Calculated properties

1. ScTaO₄ in No. 65: MACE-MPA-0 (machine-learned potential) modulus of rigidity (Hill average) 89.82 GPa, E_VRH 232.3 GPa, highest phonon frequency at q = 0 for the cell used in the calculation 774.5 cm⁻¹, Hill-averaged Poisson ratio 0.293, polycrystalline longitudinal sound velocity 6.824 km/s, transverse wave speed c_T in a polycrystalline solid 3.691 km/s
2. SnSTe, sheet, two layers, turned 180°, Te over S: r2SCAN+rVV10 (remark: doubtful) electron work function 5.71 eV
3. Y₂Te₂Se, ultrathin sheet, bilayer, parallel stacking, Te over Y: PBE+D3(BJ) unit-cell parameter a 4.197 Å, avg. NN distance r_NN 2.960 Å, z_max − z_min of the atomic positions 17.15 Å, spacing d between monolayer centers in the bilayer 10.21 Å
4. Ta₄MoWCo₂ in No. 129, 2/2 superlattice: MACE-MPA-0 (machine-learned potential) bulk modulus 246 GPa
5. Cd₃ZnS₂TeSe in No. 6, 1/1 superlattice: hybrid DFT (HSE06) calculated bandgap 0.96 eV
6. ReMoSSeTe2 in P3m1, 1 + 1 superlattice: rev-vdW-DF2 near-Fermi-level density of states (DOS, window half-width ≈ 0.4 eV) 0.467 states/eV per atom
7. FeNi₂ in No. 187: DFT-PBE magnetization M 1.27 μB/atom; vs experiment: FeNi2 (alloy, Fm-3m): saturation moment per atom 1.444 μB (2 K, SQUID)
8. ordered Ta₀.₅Nb₀.₅C in No. 25: MACE-MPA-0 (machine-learned potential) modulus of rigidity (Hill average) 87.63 GPa, E_VRH 240.6 GPa, highest phonon frequency at q = 0 for the cell used in the calculation 505.0 cm⁻¹, Hill-averaged Poisson ratio 0.373, polycrystalline longitudinal sound velocity 6.409 km/s, transverse wave speed c_T in a polycrystalline solid 2.884 km/s
9. ZrC in P63/mmc: TPSS calculated bandgap 0.00 eV
10. Bi₂SeTe₂, ultrathin sheet, 2L, θ = 180°, Te atop Te: PBE+D3(BJ) CBM depth below vacuum 4.45 eV
11. Hg₂SiGeN₄ in No. 156, 2/2 superlattice: DFT-PBEsol mass density 8.924 g cm⁻³, avg. NN distance r_NN 1.897 Å, unit-cell parameter a 3.181 Å, lattice parameter c 23.70 Å, average Si nearest-neighbor distance 1.638 Å
12. Zr₄S₄SeTe₃ in No. 8: DFT (r2SCAN) (remark: doubtful: it includes the strain energy of another functional's geometry) E_form -1.46 eV/atom